Simulation summary

[r²SCAN] YB6 in Pm-3m, Au substituting for Y, 1 in 4: lattice constant a = 4.112 Å, mean distance from the doped site to its 24 nearest neighbours = 3.018 Å, change in volume per atom = 1.553 %
[r²SCAN] Ba₂Bi₂O₂Te₃ in C2/m: lattice constant a = 14.70 Å, lattice constant b = 4.402 Å, lattice constant c = 10.08 Å, density = 6.645 g/cm³, mean distance to the nearest neighbour = 2.572 Å, β of the conventional cell = 122.0 °
[r²SCAN] Ba2Pt5Au5 in Pmmm: lattice constant a = 4.478 Å, lattice constant b = 5.620 Å, lattice constant c = 9.826 Å
[GGA-PBEsol] HfTiF₆ in Fm3̄m: lattice constant a = 8.135 Å
[r²SCAN] La₃YSb₄ in Cmmm: lattice constant a = 9.155 Å, lattice constant b = 12.95 Å, lattice constant c = 4.583 Å, density = 6.069 g/cm³, mean distance to the nearest neighbour = 3.210 Å, mean distance from Sb to its 6 nearest neighbours = 3.239 Å
[HSE] SrLa₂S₂F₄ in I4/mmm: lattice constant a = 4.054 Å, lattice constant c = 19.79 Å
[r²SCAN] Pb₄SeTe₃ in Pmmm: lattice constant a = 4.551 Å, lattice constant b = 6.477 Å, lattice constant c = 9.109 Å
[GGA-PBEsol] Ga5N2P2Sb in Cm: lattice constant a = 6.304 Å, lattice constant b = 3.639 Å, lattice constant c = 15.72 Å
[r²SCAN] CaCuP in P6₃/mmc, Ge replacing P, doped with 12.5% germanium: lattice constant a = 4.018 Å, lattice constant c = 8.008 Å, mean distance from the doped site to its 3 nearest neighbours = 2.373 Å, change in volume per atom = 1.528 %
[r²SCAN] K2NiF4-type Ba₂ZrO₄, Sc replacing Zr, 1 out of 5: lattice constant a = 4.192 Å, lattice constant c = 13.44 Å, mean distance from the doped site to its 6 nearest neighbours = 2.114 Å, change in volume per atom = -0.462 %
[r²SCAN] Ca₂AgN in Cmcm: lattice constant a = 3.563 Å, lattice constant b = 18.47 Å, lattice constant c = 4.933 Å, density = 4.134 g/cm³, mean distance to the nearest neighbour = 2.509 Å, mean distance from N to its 6 nearest neighbours = 2.441 Å
[r²SCAN] Ta₂NbSiC₄ in P3m1, P replacing C (next to 1 Nb and 3 Ta), 1 out of 16: lattice constant a = 3.303 Å, lattice constant c = 11.44 Å, mean distance from the doped site to its 4 nearest neighbours = 2.380 Å, change in volume per atom = 2.558 %
[r²SCAN] FeBi₂O₆ in P4₂/mnm, As replacing Bi, 1 out of 8: lattice constant a = 4.826 Å, lattice constant c = 9.779 Å, mean distance from the doped site to its 6 nearest neighbours = 1.892 Å, change in volume per atom = -2.897 %
[r²SCAN] monoclinic double perovskite Sr₂CaMoO₆, Mg replacing Ca, 1 out of 4: lattice constant a = 5.730 Å, lattice constant b = 5.791 Å, lattice constant c = 9.914 Å, mean distance from the doped site to its 6 nearest neighbours = 2.152 Å, change in volume per atom = -2.457 %
[GGA-PBEsol] UPtAl in P6̄2m: lattice constant a = 6.870 Å, lattice constant c = 4.143 Å, density = 13.53 g/cm³, mean distance to the nearest neighbour = 2.738 Å, shortest distance between two atoms = 2.637 Å; vs experimental value: a = 7.017, c = 4.124 Å (295 K)
[r²SCAN] rhombohedral double perovskite Ba₂BiTaO₆, La replacing Ta, 1 out of 4: lattice constant a = 6.134 Å, lattice constant c = 14.89 Å, mean distance from the doped site to its 6 nearest neighbours = 2.303 Å, change in volume per atom = 2.531 %
[r²SCAN] Cs3H2F in Immm: lattice constant a = 4.389 Å, lattice constant b = 6.225 Å, lattice constant c = 13.26 Å
[r²SCAN] Hf₃ZrRh₂ in P4/mmm: lattice constant a = 3.281 Å, lattice constant c = 10.54 Å, density = 12.19 g/cm³, mean distance to the nearest neighbour = 2.863 Å, shortest distance between two atoms = 2.792 Å
[r²SCAN] CrB-type ScSi in Cmcm, Bi substituting for Sc, 25% Bi: lattice constant a = 4.086 Å, lattice constant b = 10.39 Å, lattice constant c = 3.712 Å, mean distance from the doped site to its 7 nearest neighbours = 3.022 Å, change in volume per atom = 8.916 %
[r²SCAN] La₂TaNbO₈ in P2, P replacing O (site 1 of 4), doped with 6.25% phosphorus: lattice constant a = 5.393 Å, lattice constant b = 5.847 Å, lattice constant c = 5.509 Å, mean distance from the doped site to its nearest neighbour = 2.438 Å, change in volume per atom = 4.278 %
[r²SCAN] CaPd4Sn2 in I4/mcm: lattice constant a = 7.990 Å, lattice constant c = 8.588 Å
[r²SCAN] Ba3MgAg2 in P4/mmm, Au substituting for Ag, 1 in 8: lattice constant a = 4.107 Å, lattice constant c = 12.88 Å, mean distance from the doped site to its 8 nearest neighbours = 3.489 Å, change in volume per atom = -0.695 %
[GGA-PBEsol] Ba₂Zn₂SiSn in P6̄m2, Sr replacing Ba, 1 out of 8: lattice constant a = 4.465 Å, lattice constant c = 9.699 Å, mean distance from the doped site to its 12 nearest neighbours = 3.511 Å, change in volume per atom = -1.242 %
[r²SCAN] Ti₂CrIr in P4/mmm (remark: doubtful: a missing or small moment may come from starting with too little spin, or none): lattice constant a = 4.336 Å, lattice constant c = 3.025 Å
[r²SCAN] La2AuCu4Sn3 in C222, Fe substituting for Cu (site 1 of 3), 1 in 12: lattice constant a = 6.338 Å, lattice constant b = 6.381 Å, lattice constant c = 10.38 Å, mean distance from the doped site to its 4 nearest neighbours = 2.605 Å, change in volume per atom = 0.319 %
[r²SCAN] RhPtSi in F4̄3m, Al replacing Pt, 1 out of 8: lattice constant a = 5.625 Å, mean distance from the doped site to its 4 nearest neighbours = 2.532 Å, change in volume per atom = 0.256 %
[r²SCAN] delta′-Ti2N in I41/amd, F substituting for N, 1 in 10: lattice constant a = 4.145 Å, lattice constant c = 8.815 Å, mean distance from the doped site to its 6 nearest neighbours = 2.156 Å, change in volume per atom = 0.362 %
[r²SCAN] HfMoN in P4/nmm: lattice constant a = 3.179 Å, lattice constant c = 7.802 Å
[HSE06+D3] Y₂GeCl₂ in R3̄m: lattice constant a = 4.065 Å, lattice constant c = 28.15 Å, density = 3.973 g/cm³, mean distance to the nearest neighbour = 2.819 Å, mean spacing of the layers = 9.384 Å
[r²SCAN] Ga3PAsSb in P-4m2, Sn substituting for As, 1 in 4: lattice constant a = 4.068 Å, lattice constant c = 17.60 Å, mean distance from the doped site to its 4 nearest neighbours = 2.589 Å, change in volume per atom = 2.061 %
[GGA-PBEsol] tetragonal KNbO₃, Ra replacing K, 1 out of 6: lattice constant a = 4.010 Å, lattice constant c = 4.010 Å, mean distance from the doped site to its 12 nearest neighbours = 2.831 Å, change in volume per atom = 0.620 %
[r²SCAN+D3(BJ)] NbSnS3Se in P3m1, Bi substituting for Sn (next to 6 S), 1 in 6: lattice constant a = 3.579 Å, lattice constant c = 23.96 Å, mean distance from the doped site to its 6 nearest neighbours = 2.686 Å, change in volume per atom = 1.213 %